DFT results

Task: estimate the r2SCAN+rVV10 result for Cs2TlSn2Br7 [I4/mmm].
Answer: electric field gradient V<sub>zz</sub> at Sn -0.60 ×10²¹ V/m² and EFG asymmetry (Sn) 0.00

Task: estimate the r2SCAN result for monoclinic Ce1 Co1 Ga1 [C2/m].
Answer: optical absorption per unit volume of a small spherical particle in water between 400 and 700 nm 12 μm²/μm³ and optical absorption per unit volume of a small spherical particle in water between 700 and 1350 nm 4.5 μm²/μm³

Q: What does r2SCAN+rVV10 give for orthorhombic Ag1 Ba4 Bi8 [Pmm2]?
A: The shortest Ag–Bi bond length is 2.79 angstrom, the first-neighbor distance r(Bi–Bi) is 3.12 angstrom, the shortest Ba–Bi bond length is 3.53 angstrom and the shortest Ba–Ag bond length is 3.76 angstrom.

Q: What does r2SCAN give for tetragonal Ge1 La1 O1 Zn1 [P4/nmm]?
A: The average atomic basin volume of lanthanum from Bader analysis is 20.2 Å³, the average atomic basin volume of zinc from Bader analysis is 16.2 Å³, the average atomic basin volume of germanium from Bader analysis is 26.8 Å³ and the average atomic basin volume of oxygen from Bader analysis is 13.5 Å³.

Q: What does r2SCAN+rVV10 give for orthorhombic La2 S1 Te2 [Ibam]?
A: The single-crystal elastic constant C11 is 78.0 GPa, the single-crystal elastic constant C12 is 48.0 GPa, the single-crystal elastic constant C13 is 29.0 GPa, the single-crystal elastic constant C22 is 113 GPa, the single-crystal elastic constant C23 is 28.5 GPa and the single-crystal elastic constant C33 is 82.2 GPa.

Task: estimate the r2SCAN+rVV10 result for BaMgS2 [Cmcm].
Answer: Ba 5p electron count per atom (filled states) 6.0, barycentre of the filled part of the Ba 5p band referenced to the valence band edge E<sub>v</sub> -11.89 eV, S 3p electron count per atom (filled states) 5.5 and barycentre of the filled part of the S 3p band referenced to the valence band edge E<sub>v</sub> -1.47 eV

Q: What does r2SCAN give for rhombohedral Co2 Ir1 Ni1 Sc4 [R-3m]?
A: The mean atomic volume is 16.0 Å^3/atom.

Task: estimate the r2SCAN result for monoclinic Ag3 Au2 In1 [C2/c].
Answer: absorptive part of the interband relative permittivity at 3 eV 7.4 and absorptive part of the interband relative permittivity at 5 eV 3.4

Task: estimate the r2SCAN+U result for monoclinic Ni1 O12 P4 Zn1 [C2/c].
Answer: bandgap pressure coefficient α<sub>P</sub> 18.3 meV/GPa, theoretical derivative of the band gap with respect to ln V -1.28 eV, theoretical logarithmic volume derivative of the minimum direct bandgap -1.35 eV, logarithmic volume derivative of the magnetic moment -0.02 and bulk modulus of elasticity 69.7 GPa

Q: What does r2SCAN+rVV10 give for C5H4CuN3O [Pnma]?
A: The electric field gradient V<sub>zz</sub> at Cu is 5.01 ×10²¹ V/m², the EFG asymmetry (Cu) is 0.79, the Cu quadrupolar coupling constant C<sub>Q</sub> (absolute value) is 26.6 MHz, the highest nuclear quadrupole resonance frequency of copper is 14.6 MHz, the electric field gradient V<sub>zz</sub> at O is 9.33 ×10²¹ V/m² and the EFG asymmetry (O) is 0.19.

Q: What does r2SCAN+rVV10 give for monoclinic Li2 Rb2 Se4 Th1 [C2/m]?
A: The splitting of the top two valence bands is 0.01 eV.

Task: estimate the r2SCAN result for monoclinic As4 Ni3 Pd1 Ti2 Zr1 [Pm].
Answer: heat of formation -0.79 eV per atom

Task: estimate the r2SCAN result for Rh3PtGe2 [Pmc21].
Answer: bulk modulus B<sub>0</sub> 217 GPa

Q: What does r2SCAN give for tetragonal Ag1 Au1 Cu1 Pt1 [P4mm]?
A: The Pt 5d electron count per atom (filled states) is 9.2, the E<sub>F</sub>-referenced center of mass of the occupied Pt 5d partial DOS is -2.70 eV, the Cu 3d electron count per atom (filled states) is 9.8, the E<sub>F</sub>-referenced center of mass of the occupied Cu 3d partial DOS is -2.38 eV, the Ag 4d electron count per atom (filled states) is 9.8 and the E<sub>F</sub>-referenced center of mass of the occupied Ag 4d partial DOS is -4.45 eV.

Task: estimate the r2SCAN result for tetragonal Rh4 Ru1 Zr5 [P4/mmm].
Answer: theoretical energy gap 0.00 eV

Task: estimate the r2SCAN result for cubic Ge6 Hf4 Rh7 [Im-3m].
Answer: electronic density of states at the Fermi level N(E<sub>F</sub>) 0.30 per eV per atom

Q: What does r2SCAN give for hexagonal La1 Ni1 Zn4 [P-6m2]?
A: The ω<sub>p</sub> is 4.68 eV, the rms electron group velocity at E<sub>F</sub> is 5.22 ×10⁵ m/s, the ρλ is 12.4 ×10⁻¹⁶ Ω m², the ω<sub>p</sub>,min is 4.42 eV, the maximum plasma frequency is 5.17 eV and the resistivity × MFP along the best axis is 10.6 ×10⁻¹⁶ Ω m².

Task: estimate the r2SCAN+U+rVV10 result for monoclinic CoAl<sub>2</sub>Cl<sub>8</sub> (cobalt tetrachloroaluminate) [C2/c].
Answer: Al quadrupolar coupling constant C<sub>Q</sub> (absolute value) 6.22 MHz and highest nuclear quadrupole resonance frequency of aluminum 1.78 MHz

Q: What does r2SCAN+rVV10 give for trigonal Cl6 Li1 Os1 Rb1 [P312]?
A: The mean net atomic charge of Rb from Bader analysis is 0.89 e, the mean net atomic charge of Li from Bader analysis is 0.91 e, the mean net atomic charge of Os from Bader analysis is 1.55 e and the mean net atomic charge of Cl from Bader analysis is -0.56 e.

Q: What does r2SCAN give for orthorhombic Al1 Nb1 Zr2 [Cmcm]?
A: The optical reflectivity R at 450 nm is 54 %, the optical reflectivity R at 550 nm is 53 %, the optical reflectivity R at 633 nm is 54 % and the optical reflectivity R at 650 nm is 55 %.

Q: What does r2SCAN give for Ca7MgZn2 [I4/mmm]?
A: The site-resolved magnetic moment (Mg) is 0.13 μ_B and the site-resolved magnetic moment (Zn) is 0.26 μ_B.

Q: What does r2SCAN give for Sc2Au8Ga [Immm]?
A: The mean net atomic charge of Sc from Bader analysis is 1.73 e, the mean net atomic charge of Au from Bader analysis is -0.53 e and the mean net atomic charge of Ga from Bader analysis is 0.80 e.

Q: What does r2SCAN give for orthorhombic Ag7 Bi1 Mg2 Sn2 [Cmmm]?
A: The average atomic basin volume of magnesium from Bader analysis is 6.7 Å³, the average atomic basin volume of silver from Bader analysis is 21.9 Å³, the average atomic basin volume of tin from Bader analysis is 28.0 Å³ and the average atomic basin volume of bismuth from Bader analysis is 24.6 Å³.

Experiment gives K3Fe2O4 (Fddd) a volume of 16.22 Å³/atom (diffraction).
Q: What does r2SCAN+U give for K3Fe2O4 [Fdd2]?
A: The mean atomic volume is 15.9 Å^3/atom.

Q: What does r2SCAN give for triclinic Ir1 Li3 O6 Sr2 [P-1]?
A: The ΔE<sub>hull</sub> is 106 meV atom⁻¹, the cohesive energy (E<sub>coh</sub>) is 4.74 eV per atom, the calculated density is 5.37 g/cm^3 and the heat of formation with spin-orbit effects included is -2.037 eV per atom.

Task: estimate the r2SCAN result for rhombohedral K3 O8 Pd1 Rh3 [R-3m].
Answer: mean atomic volume 13.3 Å^3/atom

Task: estimate the r2SCAN result for Ca2Ga3Si [Cm].
Answer: optical absorption per unit volume of a small spherical particle in water between 400 and 700 nm 11 μm²/μm³ and optical absorption per unit volume of a small spherical particle in water between 700 and 1350 nm 5.6 μm²/μm³

Q: What does r2SCAN+U give for monoclinic La2 O6 V1 Zn1 [P2<sub>1</sub>/c]?
A: The theoretical energy gap is 1.30 eV.

Q: What does r2SCAN give for tetragonal Pd4 Ti4 Zn1 [I4/mmm]?
A: The λ at the reflectance dip is 670 nm and the dip reflectivity R<sub>dip</sub> is 51 %.

Q: What does r2SCAN give for orthorhombic Mo1 Si3 V12 [Pmmm]?
A: The single-crystal elastic constant C11 is 329 GPa, the single-crystal elastic constant C12 is 143 GPa, the single-crystal elastic constant C13 is 148 GPa, the single-crystal elastic constant C22 is 336 GPa, the single-crystal elastic constant C23 is 141 GPa and the single-crystal elastic constant C33 is 329 GPa.

Q: What does r2SCAN give for MgAg3Zn [C2/c]?
A: The Re(ε) at 633 nm is -16 and the ε″(633 nm) is 6.7.

Task: estimate the r2SCAN result for orthorhombic Mo1 Nb1 V6 [Amm2].
Answer: mean net atomic charge of Nb from Bader analysis -0.09 e, mean net atomic charge of V from Bader analysis 0.19 e and mean net atomic charge of Mo from Bader analysis -1.06 e